Calculations on Ba5Bi3O in I4/mcm, tetragonal with HSE06 hybrid DFT yield a calculated least direct gap of 0.44 eV.

Calculations on SrGa2Te4 in Cccm, orthorhombic with HSE06 hybrid DFT yield a calculated least direct gap of 1.24 eV. When SrGa2Te4 (I4/mcm) is measured, the band gap is 0.93 eV (powder, 295 K, diffuse reflectance).

With HSE06 hybrid DFT, we obtain for strontium orthostannate in P4_2/ncm, tetragonal a calculated least direct gap of 4.57 eV and a calculated band gap with spin-orbit coupling of 4.57 eV. Experimentally, Sr2SnO4 (Cmce) has an optical gap of 4.6 eV (roughly, at an unstated temperature, by optical absorption).

Calculations on cadmium germanium phosphide chalcopyrite with r2SCAN+rVV10 yield a calculated least direct gap of 1.28 eV. Experimentally, it has a band gap of 1.8 eV (chalcopyrite, 298 K).

With HSE06+D3, we obtain for distrontium germanide in Pnma, orthorhombic a calculated least direct gap of 0.70 eV, a calculated band gap with spin-orbit coupling of 0.70 eV, a density of 4.34 g/cm³ and an energy above competing phases of -67 meV/atom.

Calculations on chalcopyrite copper aluminum diselenide with HSE06+D3 yield a calculated least direct gap of 2.48 eV, a density of 4.92 g/cm³ and an energy above competing phases of -49 meV/atom. Measurements on it find a band gap of 2.71 eV (chalcopyrite) and a density of 4.7 g/cm³ (chalcopyrite).

Calculations on Dion–Jacobson perovskite RbSr2Nb3O10 with r2SCAN meta-GGA yield a calculated least direct gap of 2.37 eV.

Calculations on CdC4HO4N3·2H2O in P2_1/c, monoclinic with HSE06 hybrid DFT yield a calculated least direct gap of 5.25 eV.